crystal  symmetry  system  theory  result  expt.
GeNb3  P42/n, No. 86  -  r2SCAN  volume 17.5 Å3/atom  GeNb3 (Pm-3n): volume 17.25 Å³/atom (diffraction)
Bi7Pt10O24  P1  -  r2SCAN  energy relative to competing phases 47 meV per atom  -
AgInO8Se2  C2/m, No. 12  -  phonons at Γ and the response to a field (r2SCAN)  static relative permittivity supplied to AMSET 8.4; effective polar optical phonon energy ħω_po 34 meV  -
Al2BCY6(311) surface  Fm-3m, No. 225  -  r2SCAN  surface energy per unit area 1.29 J/m²  -
GaV(BO3)2  R-3  -  r2SCAN  volume 8.8 Å3/atom  -
Hf3Se2Te  P-62m, No. 189  -  r2SCAN+rVV10  crystallographic density Dx 11.10 g/cm3; energy relative to competing phases 29 meV per atom; cohesive energy (E_coh) 5.82 eV per atom; D(EF) 0.08 per eV per atom  -
As2Se3(40-1) surface  C2/m, No. 12  -  r2SCAN+rVV10  surface energy per unit area 0.28 J/m²  -
Ag2PtO3  Cm  temperature: 900, bands: hse06, carriers: electrons, doping: 19  phonons at Γ and the response to a field (r2SCAN)  static relative permittivity supplied to AMSET 11.9; effective polar optical phonon energy ħω_po 31 meV  -
B3 BeS  -  -  r2SCAN+rVV10  bulk modulus B 99 GPa  bulk modulus 105 GPa
FeS4Tl3  C2, No. 5  -  r2SCAN  ΔEf -0.39 eV per atom  -
B2H3NO3  P21, No. 4  -  HSE06+D3  volume 8.9 Å3/atom  -
PaGe  C2/m  -  r2SCAN  volume 23.3 Å3/atom  -
Ga2HgSb4Si(100) surface  I-42m, No. 121  -  r2SCAN  surface energy per unit area 0.53 J/m²  -
Pb4Zr3TiO12  R3m  (12-32) surface  r2SCAN  surface energy per unit area 0.97 J/m²  -
BNi4Si  P4/nbm, No. 125  -  r2SCAN  modulus of rigidity 78 GPa; elastic modulus 210 GPa  -
La2N4NbO2Ta  Pmn21, No. 31  -  MPB, on r2SCAN with the gap of HSE06  smallest centre-to-centre separation of a waveguide pair at λ = 633 nm 500 nm  -